First-principles data

| compound | symmetry | system | theory | result | measured |
|---|---|---|---|---|---|
| WTi | P4/mmm, #123 | - | AM05 | cell volume per atom 16 Å³/atom | - |
| GaBiPbTe₄ | I-4m2, #119 | - | AM05 | calculated band gap 0.0 eV | - |
| Pd₄GePb | P-6m2, #187 | - | SevenNet-l3i5 (machine-learned potential) | cell volume per atom 17 Å³/atom | - |
| HgCd₃S₂Se₂ | Cm, #8 | - | Stillinger-Weber (force field) | cell volume per atom 26 Å³/atom | - |
| Ba₃B₆Ge₂O₁₆ | P-1, #2 | -1% biaxial strain parallel to (001) | PET-OMAD-S (machine-learned potential) | strain energy 1.231 meV per atom; average in-plane stress (tensile positive) -1.721 GPa | - |
| PbZrBa₂O₆ | P4/mmm, #123 | +0.5% biaxial strain parallel to (110) | PET-OMat-S (machine-learned potential) | strain energy 0.620 meV per atom; average in-plane stress (tensile positive) 1.256 GPa | - |
| Nb₂LiNaO₆ | R3, #146 | - | GW (G0W0@PBE) | calculated band gap 4.7 eV | - |
| zirconium(III) nitride | P6₃/mmc, #194 | - | PET-MAD-S 1.6 (machine-learned potential) | cell volume per atom 13 Å³/atom | ZrN (Fm-3m): volume = 11.99 Å³/atom (diffraction) |